hybrid DFT (HSE06) run on spinel GeCu2O4 (I41/amd), Ni substituting for Cu, 1 in 8 (remark: not the ground state) finished: calculated largest energy gap near the Fermi level = 2.998 eV, calculated energy of the lowest unoccupied state relative to the highest occupied state = 2.998 eV, total spin moment ms of the cell = 9 μ_B, largest local spin magnetic moment μ_spin = 1.738 μ_B
r2SCAN0 run on Ge2TeS2 (Cc, No. 9), neutral point defect Vac_S (2-fold site), 30 atoms per supercell finished: calculated largest energy gap near the Fermi level = 2.617 eV, calculated energy of the lowest unoccupied state relative to the highest occupied state = 2.617 eV
hybrid DFT (HSE06) run on tetragonal PtS, point defect Li_Pt, on 1 of 16 sublattice sites finished: calculated largest energy gap near the Fermi level = 1.615 eV, calculated energy of the lowest unoccupied state relative to the highest occupied state = 0.000 eV; vs observed: undoped PtS (P42/mmc): optical gap 0.8 eV (300 K, direct)
DFT-LDA run on delafossite CuScO2 (R-3m, No. 166), point defect Hf_Sc, on 1 of 13 sublattice sites finished: calculated largest energy gap near the Fermi level = 2.195 eV, calculated energy of the lowest unoccupied state relative to the highest occupied state = 0.000 eV; vs observed: undoped CuScO2 (3-layer polytype, R-3m): optical gap 3.88 eV (powder, UV-vis absorption spectra)
TASK run on In4Al3As4Sb3 (Imm2), neutral In vacancy (site 3 of 4), 28-atom cell finished: calculated largest energy gap near the Fermi level = 1.008 eV, calculated energy of the lowest unoccupied state relative to the highest occupied state = 0.000 eV
DFT (r2SCAN) run on Y2SiMoO8 (C2, No. 5), neutral point defect F_i, 24 atoms per supercell finished: calculated largest energy gap near the Fermi level = 2.109 eV, calculated energy of the lowest unoccupied state relative to the highest occupied state = 0.000 eV
DD-RSH-CAM run on ZnCd5Se5Te (Pmm2, No. 25) finished: calculated largest energy gap near the Fermi level = 1.645 eV, calculated energy of the lowest unoccupied state relative to the highest occupied state = 1.645 eV
DFT (r2SCAN) run on MnAuK2Br6 (P-1, No. 2) (remark: doubtful) finished: calculated largest energy gap near the Fermi level = 1.043 eV
hybrid DFT (HSE06) run on Zn2Mg2Se3Te (Cm, No. 8) finished: calculated largest energy gap near the Fermi level = 2.437 eV, calculated energy of the lowest unoccupied state relative to the highest occupied state = 2.437 eV
DFT-LDA run on Al9Ga6As2P10Sb3 (P1, No. 1), two widely spaced dopants finished: calculated largest energy gap near the Fermi level = 0.848 eV, calculated energy of the lowest unoccupied state relative to the highest occupied state = 0.848 eV
DFT (PBEsol) run on AgCsBr2Cl (I4/mmm, No. 139) finished: calculated largest energy gap near the Fermi level = 1.637 eV, calculated energy of the lowest unoccupied state relative to the highest occupied state = 0.000 eV
r2SCAN+rVV10 run on Ta2VO6 (P42/mnm) (remark: not the ground state) finished: calculated largest energy gap near the Fermi level = 0.313 eV, calculated energy of the lowest unoccupied state relative to the highest occupied state = 0.313 eV